First-principles data

Task: estimate the PET-OMat-S (machine-learned potential) result for trigonal Al3Pt2 (space group P-3m1) (+2.4% uniaxial strain along [0001], other dimensions held).
Answer: energy relative to the unstrained cell 7.353 meV/atom and uniaxial stress, positive in tension 5.825 GPa

As measured, unstrained Ca3SiO (Pnma) has a volume of 20.98 Å³/atom (diffraction).
Task: estimate the DFT-HSE06 result for orthorhombic Ca3SiO (space group Imma) (-2% uniaxial strain along [100]).
Answer: volume 21 Å³ per atom

Q: What does DFT (LDA) give for orthorhombic Co5RuW2 (space group Amm2) (+3% uniaxial strain along [010], other dimensions held)?
A: The computed band gap is 0.0 eV.

Q: What does vdW-DF2 give for orthorhombic PtMn2Sc3Ge3 (space group Amm2) (spins alternating (010) planes)?
A: The density of states within about 0.2 eV of the Fermi level is 0.976 states/eV per atom, the largest spin moment on one atom is 2.752 μB and the energy relative to the ferromagnetic start is 3.45 meV per Mn atom.

Q: What does PET-MAD-S 1.6 (machine-learned potential) give for hexagonal SnMgB4 (space group P6/mmm)?
A: The shear modulus (Hill average) is 103.0 GPa, the Young's modulus (Hill average) is 248.4 GPa, the elastic constant C11 is 414.5 GPa, the elastic constant C12 is 69.23 GPa, the elastic constant C13 is 51.20 GPa and the elastic constant C33 is 185.9 GPa.

Task: estimate the DFT (LDA) result for tetragonal In5NAs4 (space group I4/mmm).
Answer: energy of formation 0.0 eV per atom

Measurements on unstrained In2Si2O7 (C2/m) find a volume of 11.89 Å³/atom (300 K, diffraction).
Task: estimate the PET-OMat-S (machine-learned potential) result for In2Si2O7 (space group P21/m) (+1.5% uniaxial strain along [100]).
Answer: volume 12 Å³ per atom

Task: estimate the DFT-r2SCAN result for SrMoO3 (space group Imma).
Answer: density of states within about 0.4 eV of the Fermi level 0.376 states/eV per atom

Task: estimate the DSH result for triclinic C12H12N2Se2 (space group P-1).
Answer: computed band gap 4.4 eV

Q: What does DFT-PBEsol give for tetragonal GaCuNi2 (space group P4/mmm)?
A: The energy of formation is -0.3 eV per atom.

Experiment gives C15Bi2O15W3 (P-1) a volume of 17.61 Å³/atom (diffraction).
Q: What does rVV10 give for triclinic C15Bi2O15W3 (space group P-1)?
A: The volume is 17 Å³ per atom.

Q: What does DFT-r2SCAN give for ZrCrIr6 (space group P4/mmm) (on the lattice of TaCrIr6)?
A: The net moment is 0.2 μB per atom.

Task: estimate the r²SCAN+SOC result for Hf5Se4 (space group I4/m) (remark: doubtful).
Answer: density of states within about 0.2 eV of the Fermi level 0.396 states/eV per atom

Task: estimate the DFT (LDA) result for monoclinic NiKSbBr2Cl4 (space group C2) (remark: doubtful: it includes the strain energy of another functional's geometry).
Answer: energy of formation -1.2 eV per atom

Q: What does DFT-PBEsol give for tetragonal Pt7Co (space group I4/mmm) (+1.6% biaxial strain in the (001) plane, other dimensions held)?
A: The mean distance to the nearest neighbour is 2.729 Å, the shortest distance from Co to its first shell of neighbours is 2.712 Å and the longest distance from Co to its first shell of neighbours is 2.782 Å.

Task: estimate the DFT-r2SCAN result for Y2Ru3Cu (space group R-3m) (+1.2% biaxial strain in the (0001) plane).
Answer: strain normal to the (0001) plane -1.072 %

Q: What does DFT-r2SCAN give for Ti2CuAl (space group Pmmm) (at 16 GPa)?
A: The density of states within about 0.2 eV of the Fermi level is 0.711 states/eV per atom.

Q: What does EV93 give for Ag2SiSe3 (space group Cmc21)?
A: The mean electron mass is 0.18 electron masses.

Task: estimate the DFT-PBEsol result for trigonal PtCsO6I (space group P312).
Answer: static permittivity 7

Q: What does DFT-HSE06 give for hexagonal ZnSnS2 (space group P6_3mc) (remark: doubtful: it includes the strain energy of another functional's geometry)?
A: The energy of formation is -0.5 eV per atom.

Q: What does r²SCAN+rVV10 give for monoclinic Ge5H10N2Te2 (space group C2/c) (at 6 GPa)?
A: The computed smallest direct gap is 2.061 eV.

Measurements on unstrained TaSe2 (P63/mmc) find a band gap of 0 eV (a metal, no gap).
Task: estimate the HSE06+D3(BJ) result for 6R-tantalum diselenide (space group R3m) (+1% uniaxial strain along [11-20]).
Answer: computed band gap 0.0 eV

Task: estimate the DFT-HSE06 result for orthorhombic PbSrCu2Lu2S6 (space group Amm2).
Answer: lattice constant a 10.05 Å, lattice constant b 3.897 Å, lattice constant c 12.98 Å, density 6.296 g/cm³, mean distance to the nearest neighbour 2.504 Å and shortest distance from Sr to its first shell of neighbours 2.973 Å

Q: What does DFT-r2SCAN give for orthorhombic ordered MgS0.25Se0.75 (space group Amm2)?
A: The hole mass (harmonic mean over directions) is 0.608 m_e.

Q: What does DFT-PBEsol give for triclinic Ni4Co2Fe6Mn3 (space group P-1) (remark: doubtful)?
A: The energy of formation is 0.0 eV per atom.

Q: What does MACE-MPA-0 (machine-learned potential) give for hexagonal In5FeY3 (space group P-62m) (remark: not the ground state; without LO-TO splitting)?
A: The top optical phonon is 167 cm⁻¹.

Q: What does OFR2 give for 2H-tantalum(IV) sulfide (space group P6_3/mmc) (+2.4% uniaxial strain along [1-100], other dimensions held)?
A: The density of states within about 0.2 eV of the Fermi level is 0.822 states/eV per atom.

Q: What does DFT-PBEsol give for monoclinic BiInSe2 (space group C2/m)?
A: The density of states within about 0.4 eV of the Fermi level is 0.084 states/eV per atom.

Task: estimate the DFT-r2SCAN result for cubic RhIrMnHf (space group F-43m).
Answer: bulk modulus 204 GPa

When TiO2 (phase not stated) is measured, the band gap is 3.2 eV.
Q: What does DFT-HSE06 give for pyrite titania?
A: The computed band gap is 2.9 eV.

Task: estimate the GW (G0W0 from PBEsol) result for monoclinic ordered Mg0.5Cd0.25Zn0.25Te (space group Cm) (-0.5% uniaxial strain along [001]).
Answer: computed band gap 2.3 eV

Task: estimate the MACE-MPA-0 (machine-learned potential) result for rhombohedral InSc2S (space group R-3m).
Answer: energy of formation -1.2 eV per atom